{"formula": "monoclinic Co2AgNaO4", "sg": "C2/m, No. 12", "xc": "PET-MAD-S 1.6 (machine-learned potential)", "volume per atom [Å³ per atom]": 9.9}
{"formula": "orthorhombic Pd2GeSi", "sg": "Pmn2_1, No. 31", "xc": "PET-OMat-S (machine-learned potential)", "volume per atom [Å³ per atom]": 15.8}
{"formula": "monoclinic Sc2YN3", "sg": "C2/m, No. 12", "xc": "r2SCAN", "volume per atom [Å³ per atom]": 12.6}
{"formula": "orthorhombic perovskite AlScO3", "xc": "PBE", "volume per atom [Å³ per atom]": 9.6, "experimental value": "volume = 9.30 Å³/atom (diffraction)"}